First-principles data

CrSiTe3 [R-3] by mBJ -> magnetic moment per atom 0.60 μ_B/atom; vs lab value: saturation moment per atom 0.6 μB (layered van der Waals honeycomb, single crystal, 2 K, isothermal magnetization)
Mn5C3 (manganese carbide) [I4/mcm] by MACE-MPA-0 (machine-learned potential) (remark: doubtful: it relaxed to a cell whose proportions differ from the given one's by over 8%; without LO-TO splitting) -> maximum zone-center phonon frequency (no LO-TO splitting) 523 cm^-1
SnS [Amm2] by r2SCAN+rVV10 -> reflectivity at 589 nm 45.90 %, n(589 nm) 4.619, k at 589 nm 1.607, n(193 nm) 1.505, k at 193 nm 2.103; vs lab value: SnS (orthorhombic): refractive index 3.6 (single crystal, infrared, extrapolated to zero wavelength, excluding lattice and free-carrier parts, infrared reflection)
Ni-Cu compound Ni7Cu2 [P-31m] by r2SCAN -> magnetic moment per atom 0.50 μ_B/atom
ordered In0.6Ga0.4N [I-4m2] by r2SCAN -> mean atomic volume 13.8 A^3/atom
RbAgC2 (rubidium silver carbide) [P4_2/mmc] by LDA -> CBM effective mass 0.33 m_0
Sr2RhCoSi2 (strontium rhodium cobalt silicide) [P-4m2] by revTPSS (remark: doubtful: it includes the strain energy of another functional's geometry) -> heat of formation -0.61 eV atom⁻¹
NaMnPO5 [P-1], shear strain of +3% between the [001] and [010] directions by PBEsol (remark: doubtful) -> hole effective mass (harmonic mean over directions) 1.322 m_0
IrSb [P63mc] by HSE06 (remark: doubtful: it includes the strain energy of another functional's geometry) -> relative energy E_rel (reference: P63/mmc structure) 536.4 meV atom⁻¹
cubic double perovskite Ba2UZnO6 by EV93 -> calculated min. direct gap 1.741 eV
Ti-Mn-Fe-Mo compound Ti10Mn8FeMo [I4/mmm] by PBEsol -> heat of formation -0.26 eV atom⁻¹
PbHgSeTe [Pmm2] by WC (remark: doubtful: it includes the strain energy of another functional's geometry) -> heat of formation -0.14 eV atom⁻¹